Simulation summary

Compound; Symmetry; System; Method; Average volume per atom [Å3/atom]; experiment
tetragonal AgCu; I4_1/amd, #141; -; DFT-LDA; 13.6; -
MnP-type ZrTe; Pnma; -; DFT (PBEsol); 23.7; volume 24.20 Å³/atom (293 K, diffraction)
orthorhombic CSi2Sn; Fmm2, #42; -; HISS; 18.2; -
TaAg2In; P4mm; -; MS1; 18.0; -
tetragonal AlNaS4Zn2; I-42m, #121; -; MACE-MPA-0 (machine-learned potential); 21.6; -
TiPt2Al; Fm-3m; -; r2SCAN meta-GGA; 15.2; -
tetragonal BaHHgSb; P4/nmm, #129; -; r2SCAN meta-GGA; 25.2; -
tetragonal Ag4GeNi4; I4/mmm, #139; -; MACE-MPA-0 (machine-learned potential); 14.6; -
monoclinic BrI; P2_1/c, #14; -; rVV10; 36.5; -
2H-GaS; -; +0.75% uniaxial strain along [0001]; r²SCAN+D4; 21.6; unstrained GaS (P63/mmc): volume 21.57 Å³/atom (diffraction)
cubic AlPd7; Fm-3m, #225; -; EAM (force field); 14.9; -
Cd2Zn3Se3Te2; R3m; -1% biaxial strain in the (11-20) plane; PET-OMat-S (machine-learned potential); 28.1; -
hexagonal BaBrF; P-6m2, #187; -; DFT-LDA; 24.9; BaBrF (P4/nmm): volume 25.20 Å³/atom (diffraction)
tetragonal Ge2NbO8Sc; I-4, #82; -; DFT (PBEsol); 10.0; -
LuNi2Si2; I4/mmm; +2% uniaxial strain along [100]; SOGGA; 14.1; -
monoclinic MoSi6TiZr; P2, #3; -; DFT (PBEsol); 14.4; -